1. chalcostibite CuSbS2: DFT (r2SCAN) unit-cell edge length a 6.083 Å, unit cell dimension b 3.792 Å, c-axis lattice parameter 14.56 Å, D_calc 4.933 g/cm³, mean distance to the closest neighbouring atom 2.328 Å, shortest S–neighbor distance in the first coordination shell 2.283 Å; vs lab value: a = 6.018, b = 3.796, c = 14.495 Å (diffraction, on the paper's own axes), density = 4.95 g/cm³ (chalcostibite, natural mineral)
2. Sn3Ge2C (I-4m2): r²SCAN+D3(BJ) mean atomic volume 23.8 A^3/atom
3. Ir2Si (P-62m): hybrid DFT (HSE06) softest optical mode frequency at q = 0 (negative if unstable) -63.88 cm⁻¹
4. ordered Mg0.6Zn0.4Se (I-4m2), uniaxial ε_[110] = +3%, ε⊥ = 0: DFT (r2SCAN) total energy per atom referenced to zero strain 4.916 meV per atom, applied uniaxial stress (σ > 0 for tension) 2.096 GPa